SOGGA predicts that a Pt_Zr center in monoclinic ZrO2 (substituted fraction x = 1/8) has an energy of substitution of 9.87 eV. PET-OMat-S (machine-learned potential) gives MgCd2Hg2S5 (I-4m2) a single-crystal elastic constant C44 of 25.47 GPa, a Hill-averaged Poisson ratio of 0.351, a polycrystalline longitudinal elastic wave velocity vl of 3.798 km/s, a polycrystalline transverse sound velocity of 1.821 km/s and a Debye temperature from elastic constants of 206.3 K. Experiment gives YVO4 (I41/amd) a volume of 13.28 Å³/atom (diffraction). r²SCAN gives wakefieldite (YVO4) a cell volume per atom of 13.3 Å3/atom. r2SCAN+SOC predicts that the (100) surface of PtTe5 (P2/m) (20.4 Å film) has a work function φ of 4.93 eV. r²SCAN gives a Te_I center in a sheet of Ca2MnI6 (substituted fraction x = 1/24) a total spin moment per cell of 19 Bohr magnetons and a largest atomic spin magnetic moment of 4.662 Bohr magnetons. When undoped AgP2BiS6 (P-1) is measured, the band gap is 1.7 eV (powder, 295 K, diffuse reflectance). HSE predicts that a Cl_S center (site 2 of 6) in AgP2BiS6 (P-1) (substituted fraction x = 1/24) has a theoretical largest eigenvalue gap in the neighborhood of the Fermi level of 1.679 eV and a theoretical highest occupied to lowest unoccupied eigenvalue gap of 0.000 eV. r2SCAN+rVV10 predicts that a Se_Te center in K2HgTe2 (Ibam) (substituted fraction x = 1/12) (remark: doubtful: it includes the strain energy of another functional's geometry) has an energy of substitution of -0.19 eV. WC gives the (110) surface of MnAl4 (I4/m) (4.4 Å film) an electronic DOS in a window of about ±0.2 eV centered on the Fermi energy of 0.499 states/eV per atom, a spin polarization P close to the Fermi level of -10.85 % and a largest atomic spin magnetic moment of 2.238 Bohr magnetons. r²SCAN predicts that a Co_Ni center in Li2NiIn (F-43m) (doped with 25% cobalt) has an electronic DOS in a window of about ±0.4 eV centered on the Fermi energy of 0.486 states/eV per atom, a spin polarization P close to the Fermi level of -5.73 %, a total spin moment per cell of 1.233 Bohr magnetons and a largest atomic spin magnetic moment of 1.771 Bohr magnetons. r²SCAN predicts that Zr2CrTi3 (P63/mmc) (remark: doubtful: it includes the strain energy of another functional's geometry) has an E_f of 0.14 eV per atom. GGA-PBEsol predicts that a neutral Li vacancy in LiTi3O6 (R3) (40-atom cell, from the pure elements) has an E_form of 2.16 eV. MACE-MPA-0 (machine-learned potential) gives LuCuAs2 (P4/nmm) a cell volume per atom of 18.1 Å3/atom. BEEF-vdW gives the (110) surface plane of SrCa5Zn4 (P4/mmm) (10.4-Å-thick slab) a theoretical Eg of 0.00 eV. r²SCAN gives a Si_Ti⁰ center in TiFeSi (P-62m) (27-atom supercell) (remark: doubtful) an electronic DOS in a window of about ±0.4 eV centered on the Fermi energy of 0.574 states/eV per atom, a spin polarization P close to the Fermi level of -10.33 %, a total spin moment per cell of 10.3 Bohr magnetons and a largest atomic spin magnetic moment of 2.318 Bohr magnetons. GGA-PBEsol predicts that a Mo_Sc center in ScZrS (P4/nmm) (substituted fraction x = 1/8) (remark: doubtful: the cell isn't fully relaxed) has an electronic DOS in a window of about ±0.4 eV centered on the Fermi energy of 0.812 states/eV per atom. HSE gives the (111) surface plane of AuCu3-type YTl3 (Pm-3m) (5.4-Å-thick slab) (remark: doubtful) an electronic DOS in a window of about ±0.2 eV centered on the Fermi energy of 0.486 states/eV per atom. GW (G₀W₀@r2SCAN) predicts that a Sb_As center in half-Heusler TiIrAs (substituted fraction x = 1/16) has a theoretical largest eigenvalue gap in the neighborhood of the Fermi level of 0.995 eV and a theoretical highest occupied to lowest unoccupied eigenvalue gap of 0.995 eV. r²SCAN predicts that a V_Ta⁰ center in TaNbW6 (P4/mmm) (32-atom supercell) has a mean radial displacement of the defect's first coordination shell (positive outward) of -0.056 Å and a largest host-atom relaxation distance of 0.056 Å. LDA gives Zr6NiSi5 (P-1) (widely separated impurity pair) (remark: doubtful: it includes the strain energy of another functional's geometry) an energy change ΔE on forming the pair from isolated defects of 0.098 eV. r²SCAN predicts that Zr2PdNiCu2Ga2 (P-4m2) has a length of lattice vector a of 4.357 Å and a unit-cell edge length c of 6.319 Å. OFR2 predicts that Co2Pt3Ni (P4/mmm) has an electronic DOS in a window of about ±0.4 eV centered on the Fermi energy of 1.149 states/eV per atom, a spin polarization P close to the Fermi level of -43.93 % and a largest atomic spin magnetic moment of 1.933 Bohr magnetons. DD-PBE0 gives a N_O center in Ba2LaTaO6 (R-3) (substituted fraction x = 1/18) a theoretical largest eigenvalue gap in the neighborhood of the Fermi level of 2.585 eV, a theoretical highest occupied to lowest unoccupied eigenvalue gap of 2.585 eV, a total spin moment per cell of 1 Bohr magnetons and a largest atomic spin magnetic moment of 0.698 Bohr magnetons. PBEsol+SOC predicts that GdCuO2 (P63/mmc) (remark: doubtful) has a largest atomic spin magnetic moment of 6.717 Bohr magnetons and a maximum magnitude of the site-projected orbital moment of 0.025 Bohr magnetons. BEEF-vdW gives CsRbNbVN4 (F-43m) a me* of 0.32 m0. r²SCAN gives the (100) surface plane of Ti3MoIr2 (Cmmm) (4.4-Å-thick slab) an average nearest-neighbor distance of 2.590 Å, a slab thickness d between the centres of the outermost atoms of 2.458 Å and a minimum atomic pair distance r_min of 2.554 Å. r2SCAN+D3(BJ) gives a H_O center (site 1 of 7) in Ba3V4O13 (C2/c) (substituted fraction x = 1/26) (remark: doubtful: it includes the strain energy of another functional's geometry) an energy of substitution of 5.18 eV. HSE predicts that the (001) surface plane of HfPtPd2 (Cmcm) (9.2-Å-thick slab) has a work function φ of 4.87 eV. r²SCAN predicts that Ti7CN6 (C2/m) has a length of lattice vector a of 9.958 Å, a b-axis length of 3.001 Å and a unit-cell edge length c of 9.008 Å. GGA-PBEsol predicts that the (10-10) surface plane of Fe6Co5Ni (P-3m1) (6.9-Å-thick slab) has an electronic DOS in a window of about ±0.2 eV centered on the Fermi energy of 0.798 states/eV per atom and a spin polarization P close to the Fermi level of -59.57 %. mBEEF predicts that the (010) surface plane of MgCdSSe (Pm) (18.7-Å-thick slab) has a theoretical Eg of 2.62 eV. r²SCAN predicts that a Li_i⁰ center in Ge3Si13 (Pmm2) (32-site supercell, μ_Ge at the Ge-rich limit) (remark: doubtful: it includes the strain energy of another functional's geometry) has an E_form of 0.28 eV. LDA predicts that a sheet of TiP2O6F2 (P-3m1) (1 layer) has a me* of 0.88 m0.